compound, space group, case, theory, remark, highest phonon wavenumber at q = 0 (without LO–TO splitting) [cm⁻¹], experimental value
tetragonal Sn₂CsF₅, I4/mmm, -, WC, without LO-TO splitting, 268, -
monoclinic Sn₂Be₂PAs₃, C2, ε_biax = -1.5% in the (001) plane, PET-OMAD-S (machine-learned potential), without LO-TO splitting, 587, -
tetragonal SnCaAg₂S₄, I4̄2m, -, PBEsol, without LO-TO splitting, 340, -
Z-phase TaCrN, P4/nmm, -0.75% biaxial strain in the (001) plane, MACE-MPA-0 (machine-learned potential), without LO-TO splitting, 415, -
Sc3C2, R-3m, -, HISS, without LO-TO splitting, 655, -
Sc3GaN, Pm-3m, -, PET-OMAD-S (machine-learned potential), without LO-TO splitting, 537, -
tetragonal Au₃Pt, P4/mmm, lattice parameters set to NiAu₃ values, PBEsol, without LO-TO splitting, 203, -
orthorhombic CuAgLa₂, Amm2, -, PBEsol, without LO-TO splitting, 143, -
BaV2As2O11, R-3m, on the lattice of BaTa2As2O11, HSE06, without LO-TO splitting, 926, -
monoclinic CdLi₂SiSe₂STe, Cm, -, r2SCAN, without LO-TO splitting, 491, -
monoclinic GaAl₂InAs₂Sb₂, Pm, ε_biax = +1.5% in the (010) plane, r2SCAN, without LO-TO splitting, 341, -
hexagonal YFCl₂, P6₃/mmc, lattice parameters set to YFBr₂ values, r2SCAN+D3(BJ), without LO-TO splitting, 367, -
tetragonal PtS, -, -1.5% strain applied along the [100] axis, PBEsol0+SOC, without LO-TO splitting, 496, -
tetragonal YOF, P4/nmm, -, PBEsol, without LO-TO splitting, 537, -
In2O3, C2/m, on the lattice of Sc2O3, PBEsol, without LO-TO splitting, 739, "In2O3 (Ia-3): highest zone-centre phonon 636 cm⁻¹ (at 10 K, by Raman spectroscopy, on a single crystal)"
cubic Cu₃V, Pm3̄m, lattice parameters set to VIr₃ values, r2SCAN, doubtful; without LO-TO splitting, 217, -